silver cadmium indium sulfide (AgCdInS3) (Cm) was studied in r2SCAN+D3(BJ)+SOC, where its computed direct band gap equals 0.617 eV.
Within PBEsol, the ordered GaP0.5Sb0.5(11-20) surface (P3m1) (10.2-Å-thick slab) is found to have a computed direct band gap of 0.876 eV.
Within PBEsol+SOC, beryllium osmium silicide (BeOsSi) (I4mm) is found to have a computed direct band gap of 1.328 eV.
Within HISS+SOC, KHBr2 (I4/mcm) is found to have a computed direct band gap of 5.840 eV and a hole conductivity effective mass (directional harmonic mean) of 1.060 m_e.
Within HSE06+D3, a 2D slab of hafnium tin selenide (HfSn2Se6) (P-31m) (3 ML) is found to have a computed direct band gap of 1.235 eV.
The (11-20) surface of RbScTe2 (R-3m) (10.6 Å film) was studied in HSE06, where its computed direct band gap equals 1.790 eV.
Within HSE06+D3(BJ), WMo2S3Te3 (Cm) is found to have a computed direct band gap of 1.314 eV and a hole conductivity effective mass (directional harmonic mean) of 0.825 m_e.
sodium tin bromide (NaSnBr3) (Cmc2_1) was studied in HISS, where its computed direct band gap equals 3.406 eV and its hole conductivity effective mass (directional harmonic mean) equals 1.208 m_e.
Within HISS, the (010) surface of CdZn2Te3 (Imm2) (6.6 Å film) is found to have a computed direct band gap of 2.768 eV.
Within HISS, the (0001) surface of Fr2RbSb (P63/mmc) (12.0 Å film) is found to have a computed direct band gap of 0.770 eV.
A 2D slab of ZrSnS3Se (Pmn2_1) (5 ML) was studied in HISS+SOC, where its computed direct band gap equals 1.555 eV.
The (10-10) facet of cesium potassium iodide (Cs2KI3) (P-3m1) (13.6-Å-thick slab) was studied in PBEsol, where its computed direct band gap equals 3.103 eV.
Within HISS+SOC, the half-Heusler TiIrAs(110) surface (8.3-Å-thick slab) is found to have a computed direct band gap of 0.716 eV.
the Pb3SSeTe(110) surface (P2_1/m) (7.7-Å-thick slab) was studied in HSE06, where its computed direct band gap equals 1.926 eV.
A 2D slab of Bi5SbS3Te6 (Cm) (1-layer-thick film) was studied in HSE06+D3(BJ), where its computed direct band gap equals 1.473 eV and its hole conductivity effective mass (directional harmonic mean) equals 0.355 m_e.
Within LDA, the CdIn4As4Se(11-20) surface (R3m) (8.6-Å-thick slab) is found to have a computed direct band gap of 0.789 eV.
the La2SbTe3(100) surface (P4/nmm) (8.8-Å-thick slab) was studied in sX-LDA, where its computed direct band gap equals 0.365 eV.
the Mg2GeO4(001) surface (Fddd) (13.5-Å-thick slab) was studied in HSE06, where its computed direct band gap equals 4.683 eV. Experimentally, Mg2GeO4 (spinel, Fd-3m) has an optical gap of 5.1 eV (film, spectroscopic ellipsometry).
A (001) film of TlCO2H (about 9 Å thick, with Se for the outermost O) was studied in MS0, where its computed direct band gap equals 2.455 eV.
tetragonal YNbO4 (I4_1/a) was studied in HSE06, where its computed direct band gap equals 5.744 eV. Measurements on YNbO4 (C2/c) find a band gap of 4.4 eV (transmittance).
The (001) facet of calcium cadmium oxide (Ca2CdO3) (Immm) (15.0-Å-thick slab) was studied in r2SCAN, where its computed direct band gap equals 1.897 eV.
A 2D slab of Hf2PtS3Se3 (Cm) (2 ML) was studied in optB88-vdW, where its computed direct band gap equals 0.974 eV.
magnesium oxide (MgO) (P6_3mc) was studied in HSE03, where its computed direct band gap equals 5.008 eV. In experiments on MgO (rock-salt, Fm-3m), the band gap is 7.8 eV (approximate).
Within r2SCAN, the (111) surface of Cs2CeCl6 (Fm-3m) (12.2 Å film) is found to have a computed direct band gap of 1.999 eV.
A (010) film of Cs2HOCl (about 9 Å thick (on the ordered crystal's own axes), with Tl for the outermost Cs) was studied in HSE06, where its computed direct band gap equals 4.670 eV.
the ordered In0.8Al0.2P0.4Sb0.6(100) surface (C2) (14.6-Å-thick slab) was studied in HSE12s+SOC, where its computed direct band gap equals 1.315 eV.
Within HSE06, Ca2PF (Pmmn) is found to have a computed direct band gap of 1.950 eV.
Within HSE12, the ZnAlSbTe(11-20) surface (R3m) (4.3-Å-thick slab) is found to have a computed direct band gap of 2.900 eV.
The (110) facet of lanthanum zirconium telluride (LaZrTe3) (C2/m) (7.8-Å-thick slab) was studied in HSE12s, where its computed direct band gap equals 0.430 eV.
Within GW (G0W0@r2SCAN), the SiS2(100) surface (Pna2_1) (11.7-Å-thick slab) is found to have a computed direct band gap of 3.307 eV.
CsRb2LaF6 (C2/m) was studied in HSEsol, where its computed direct band gap equals 7.497 eV.
A 2D slab of ordered GaSe0.25S0.75 (C2/m) (2 ML) was studied in rVV10, where its computed direct band gap equals 1.462 eV.